Formula  Space group  System  measured  Theory  Remark  Result
Y₂La₄O₉  R3, no. 146  (0001)-plane biaxial strain: +0.5%  -  GGA-PBEsol  doubtful  hole conductivity effective mass (directional harmonic mean) 2.547 mₑ
Cr₄GeO₈  C2/m, no. 12  -  -  PBE+U  -  formation energy from the elements -2.1 eV per atom
ZrSi  F4̄3m, no. 216  P = 12 GPa  ZrSi (Cmcm) at ambient pressure: volume = 17.49 Å³/atom (diffraction)  MS2  -  average volume per atom 24 Å³/atom
Ge₃S₅Te  -  two-dimensional (2D) nanosheet, lattice fixed to that of Hf₃S₅Te  -  PBE+SOC  doubtful  work function Φ 5.5 eV
PbGe₃  C2/m, no. 12  -  -  GGA-PBE  -  average volume per atom 29 Å³/atom
Ga2TeSe  P-6m2  -0.8% uniaxial strain along [11-20]  -  PBE+D3(BJ)  -  unit-cell edge length c 16.32 Å; calculated density 5.288 g/cm^3; mean distance to the closest neighbouring atom 2.514 Å; shortest Ga–neighbor distance in the first coordination shell 2.438 Å; longest Ga–neighbour distance in the first coordination sphere 2.640 Å; average transverse strain 0.189 %
LaLiCs₂Br₆  Fm3̄m, no. 225  lattice fixed to that of Cs₂LiLaCl₆  -  LDA  -  calculated bandgap 3.9 eV
Ga3PAs2  P3m1  -0.75% biaxial strain in the (0001) plane  -  GFN1-xTB (tight binding)  -  strain energy 1.078 meV atom⁻¹; mean in-plane stress (negative in compression) -1.010 GPa
ordered NiGe₀.₅Si₀.₅  Pmm2, no. 25  under uniaxial strain of +0.8% in the [001] direction  -  GGA-PBEsol  -  mean density of states in a window of roughly ±0.2 eV centred on EF 0.314 states/eV per atom; average Fermi velocity 5.933 10⁵ m/s; axial stress under uniaxial loading (tensile positive) 2.088 GPa
Co₂IrRu  C2/m, no. 12  +1.6% strain along [010], no Poisson relaxation  -  GGA-PBEsol  -  net magnetization 0.7 μB per atom
Al₅BP₆  Cm, no. 8  -  -  GFN1-xTB (tight binding)  -  average volume per atom 20 Å³/atom
hexagonal close-packed Ru  -  -  shear modulus = 170 GPa (hexagonal, 293 K), Young's modulus = 422 GPa (annealed), C11 = 562.6 GPa (hcp, single crystal, 298 K, adiabatic), C12 = 187.4 GPa (hexagonal, single crystal, 293 K, ultrasonic)  AM05  -  mean density of states in a window of roughly ±0.2 eV centred on EF 0.783 states/eV per atom; average Fermi velocity 6.642 10⁵ m/s; Voigt–Reuss–Hill shear modulus 225.0 GPa; Young's modulus (Voigt–Reuss–Hill average) 557.0 GPa; single-crystal elastic constant C11 644.7 GPa; single-crystal elastic constant C12 201.4 GPa
Mg₂GeSiO₆  R3, no. 146  -  -  SevenNet-0 (machine-learned potential)  without LO-TO splitting  ω_max(Γ) 726 cm^-1
Ba2ScRuO6  Fm-3m  -  -  GGA-PBEsol  -  average volume per atom 13 Å³/atom
Bi2Sb4Se6Te3  -  sheet, +1.2% biaxial strain in its plane  -  PBE+D3(BJ)  -  ionization potential 5.6 eV
Ga₅InP₃As₃  Cm, no. 8  -  -  GGA-PBEsol  -  hole conductivity effective mass (directional harmonic mean) 0.150 mₑ
Pd₃YN₂I₂  Cc, no. 9  -  -  GGA-PBE  -  average volume per atom 23 Å³/atom
HfMg₂SiO₆  R3, no. 146  -  -  MACE-MPA-0 (machine-learned potential)  -  Voigt–Reuss–Hill shear modulus 87.67 GPa; Young's modulus (Voigt–Reuss–Hill average) 219.7 GPa; single-crystal elastic constant C11 319.2 GPa; single-crystal elastic constant C12 116.8 GPa; single-crystal elastic constant C13 63.51 GPa; single-crystal elastic constant C33 236.1 GPa
CuI₂  P4₂/nmc, no. 137  -  -  LDA  -  mean density of states in a window of roughly ±0.2 eV centred on EF 1.002 states/eV per atom; Voigt–Reuss–Hill shear modulus 7.09 GPa; Young's modulus (Voigt–Reuss–Hill average) 19.29 GPa; single-crystal elastic constant C11 39.50 GPa; single-crystal elastic constant C12 18.79 GPa; single-crystal elastic constant C13 18.54 GPa
ordered Mg₀.₅Cd₀.₅Cl₂  -  two-dimensional (2D) nanosheet  -  HSE06@PBE  -  calculated direct band gap 5.539 eV
Ti₂SrBaO₆  P4/mmm, no. 123  sheared by +4.5% between the [110] and [001] axes  -  r²SCAN  -  mean distance to the closest neighbouring atom 2.096 Å; shortest O–neighbor distance in the first coordination shell 1.915 Å; longest O–neighbour distance in the first coordination sphere 2.043 Å
GaAlIn₂O₆  R3, no. 146  (0001)-plane biaxial strain: -1%  -  GGA-PBE  -  wavenumber of the lowest-lying optical phonon at the Brillouin zone centre (negative if imaginary) 137.2 cm^-1; mean high-frequency relative permittivity 4.428; direction-averaged n(0) 2.104; Δn (ne − no) -0.053
NiSe  P4/nmm, no. 129  -  NiSe (mäkinenite, R3m): density = 7.23 g/cm³  rev-vdW-DF2  -  calculated density 6.633 g/cm^3; mean distance to the closest neighbouring atom 2.363 Å; cell parameter a 3.606 Å; unit-cell edge length c 5.302 Å; minimum nearest-neighbour distance for Ni 2.363 Å
PbSe  -  two-dimensional (2D) nanosheet, uniaxially strained in-plane by +1%, normal to a shortest lattice vector  -  GGA-PBEsol  without LO-TO splitting  ω_max(Γ) 171 cm^-1
ordered Ge₀.₅Si₀.₅O₂  P2₁, no. 4  -  -  CHGNet 0.3.0 (machine-learned potential)  -  average volume per atom 16 Å³/atom
cubic CaTiO3  Pm-3m  -  CaTiO3 (Pnma): volume = 11.18 Å³/atom (diffraction)  GGA-PBE  -  average volume per atom 12 Å³/atom
SnPdAg₂  Pm, no. 6  (001)-plane biaxial strain: -1%  -  SevenNet-l3i5 (machine-learned potential)  -  average volume per atom 18 Å³/atom
SnZrPb₂O₆  P4mm, no. 99  (100)-plane biaxial strain: -1.5%  -  PET-OMat-S (machine-learned potential)  -  strain energy 5.281 meV atom⁻¹; mean in-plane stress (negative in compression) -4.030 GPa
InCu₂ScO₄  P2/m, no. 10  -  -  SevenNet-0 (machine-learned potential)  without LO-TO splitting  ω_max(Γ) 664 cm^-1
LaAgOSe  I41md  at 4 GPa  -  GGA-PBEsol  -  cell parameter a 4.625 Å; unit-cell edge length c 13.95 Å; calculated density 7.610 g/cm^3; mean distance to the closest neighbouring atom 2.349 Å; shortest La–neighbor distance in the first coordination shell 2.296 Å; longest La–neighbour distance in the first coordination sphere 2.296 Å
ScAlGa2N4  R3m  +1.6% biaxial strain in the (0001) plane  -  PW91  -  calculated bandgap 1.2 eV
IrCo₃  Pmm2, no. 25  (001)-plane biaxial strain: +2%  -  SevenNet-0 (machine-learned potential)  -  average volume per atom 12 Å³/atom